Simulation summary

Sc$_3$NiGa$_2$Al$_3$ in P$\bar{6}$2m, #189 / r2SCAN / bulk modulus B$_0$: 105 GPa
YPd$_5$Ga in P4/mmm, #123 / r2SCAN / bulk modulus B$_0$: 140 GPa
LaScPd$_5$Si$_2$ in P4/mmm, #123 / r2SCAN / bulk modulus B$_0$: 131 GPa
Zr$_6$FeCu in I4/mmm, #139 / r2SCAN / bulk modulus B$_0$: 106 GPa
Mo$_2$TeSe$_3$ in P3m1, #156 / r2SCAN+rVV10 / bulk modulus B$_0$: 48 GPa
YScPt6 in P4/mmm / r2SCAN / bulk modulus B$_0$: 200 GPa
ε-Cu$_3$Sn in Cmcm, #63 / r2SCAN / bulk modulus B$_0$: 124 GPa [expt.: Cu3Sn (Pmmn): bulk modulus 113.8 GPa (ultrasonic pulse-echo)]
Ba4YMn3O12 in R-3m / r2SCAN+U / bulk modulus B$_0$: 118 GPa
Ba2ZnUO6 in Fm-3m / r2SCAN / bulk modulus B$_0$: 122 GPa
Ba$_2$EuNbO$_6$ in C2/c, #15 / r2SCAN / bulk modulus B$_0$: 136 GPa
Y5Co2Al in I4/mcm / r2SCAN / bulk modulus B$_0$: 57 GPa
CaPd$_6$Al$_4$ in P$\bar{6}$m2, #187 / r2SCAN / bulk modulus B$_0$: 134 GPa
Sr4SnRuO8 in P4/mmm / r2SCAN / bulk modulus B$_0$: 134 GPa
NbPdPt in Cmcm, #63 / r2SCAN / bulk modulus B$_0$: 237 GPa
Fe$_2$RhPd in P4/mmm, #123 / r2SCAN / bulk modulus B$_0$: 192 GPa
CuZr4Se4S4 in F-43m / r2SCAN / bulk modulus B$_0$: 64 GPa
Rh4PdAl5 in P4/mmm / r2SCAN / bulk modulus B$_0$: 204 GPa
VFeB4 in P6/mmm / r2SCAN / bulk modulus B$_0$: 231 GPa
HfTi$_3$P$_4$ in P3m1, #156 / r2SCAN / bulk modulus B$_0$: 145 GPa
Sr$_6$RhPt in P$\bar{3}$1c, #163 / r2SCAN / bulk modulus B$_0$: 21 GPa
Nb5Ni4P4 in I4/m / r2SCAN / bulk modulus B$_0$: 228 GPa
La$_2$SbP in R$\bar{3}$m, #166 / r2SCAN+rVV10 / bulk modulus B$_0$: 66 GPa
CsMo$_3$Se$_3$ in P6$_3$/m, #176 / r2SCAN+rVV10 / bulk modulus B$_0$: 36 GPa
Hf$_6$MoPt in I4/mmm, #139 / r2SCAN / bulk modulus B$_0$: 129 GPa